Computed values

| Compound | Space group | Theory | V/N [Å3/atom] | expt. |
|---|---|---|---|---|
| PuRb2Si3O9 | P63/m, No. 176 | r2SCAN+U | 15.8 | - |
| AlPd2La | R-3m, No. 166 | r2SCAN | 20.9 | - |
| Zr3CBi | Cmmm, No. 65 | r2SCAN | 20.1 | - |
| Cr4SiSe8 | F-43m, No. 216 | r2SCAN | 21.7 | - |
| Ag4Cu3 | I4mm, No. 107 | r2SCAN | 14.8 | - |
| Sr3In2P4O16 | P21/c, No. 14 | r2SCAN | 13.5 | - |
| CoMnCaAs2 | Cm, No. 8 | r2SCAN | 20.1 | - |
| ZnMgCuF6 | P42nm, No. 102 | r2SCAN+U | 11.2 | - |
| Nb2SiTe4 | P2/m, No. 10 | r2SCAN+rVV10 | 25.9 | - |
| Al2ZnZr3 | P4/mmm, No. 123 | r2SCAN | 18.9 | - |
| Ti4NiTe8 | C2/m, No. 12 | r2SCAN+rVV10 | 24.5 | - |
| C10H4F2 | P21/c, No. 14 | r2SCAN+rVV10 | 10.7 | volume 11.49 Å³/atom (180 K, diffraction) |
| CaPd3Si2 | P6/mmm | r2SCAN | 17.0 | - |
| Au2Cs3Br11 | P21/c, No. 14 | r2SCAN+rVV10 | 34.6 | volume 35.62 Å³/atom (diffraction) |
| K2NbI2Br4 | C2/m | r2SCAN+rVV10 | 33.9 | - |
| Pd2Y5 | C2/c, No. 15 | r2SCAN | 27.5 | - |
| NpPa6N12 | R-3, No. 148 | r2SCAN | 14.5 | - |
| AlMg6Ca | Amm2, No. 38 | r2SCAN | 23.6 | - |
| Ni14AlGe | P4/mmm | r2SCAN | 10.8 | - |
| Ni5InP | P4/mmm | r2SCAN | 12.1 | - |
| Sm2PrRb3Se6 | C2/m, No. 12 | r2SCAN+rVV10 | 31.8 | - |
| Co3Ta2S8 | Pbam | r2SCAN | 18.8 | - |
| V3BiSr3O12 | C2/m, No. 12 | r2SCAN | 14.2 | - |
| Li2YBiS4 | P2/m | r2SCAN | 21.0 | - |
| BiAu4Ca3 | R-3m, No. 166 | r2SCAN | 23.5 | - |
| AuNi2Zr | I-4m2, No. 119 | r2SCAN | 14.6 | - |
| TlAgPo | Pnma, No. 62 | r2SCAN+rVV10 | 29.3 | - |
| CuS2O4P2F12 | Fdd2, No. 43 | r2SCAN | 13.4 | - |
| KGaAl2Br8 | R-3 | r2SCAN+rVV10 | 32.2 | - |
| Pt3MnO6 | Cmmm, No. 65 | r2SCAN+U | 11.4 | - |
| Ir2Ce | Fd-3m, No. 227 | r2SCAN | 18.2 | - |
| Hf2N2S | P-3m1, No. 164 | r2SCAN | 14.2 | - |